LiNbO3-type ZnSnO3 in R3c, -2% uniaxial strain along [11-20]; MACE-MPA-0 (machine-learned potential); V/N 11.6 A^3/atom
SrRu2As2 in I4/mmm; MACE-MPA-0 (machine-learned potential); V/N 20.3 A^3/atom
demicheleite-(Cl) (bismuth sulfochloride), +1.5% equibiaxial strain in (001); PBE+D3(BJ); V/N 25.5 A^3/atom; vs lab value: unstrained BiSCl (Pnma): volume = 25.79 Å³/atom (diffraction)
Ga3AlN4 in C2/m; PBEsol; V/N 9.1 A^3/atom
Al4Cd in R-3m, no. 166, [11-20] axis strained uniaxially by +1%; PBEsol; V/N 17.4 A^3/atom
Li3NO4 in Pnma, no. 62; LDA; V/N 8.5 A^3/atom
Co6Ga2Mn3Si in I4/mmm, no. 139, +0.5% equibiaxial strain in (001); MACE-MPA-0 (machine-learned potential); V/N 11.6 A^3/atom
Sn2GeSiO8 in Cmm2, +1.5% biaxial strain in the (010) plane; PBEsol; V/N 10.6 A^3/atom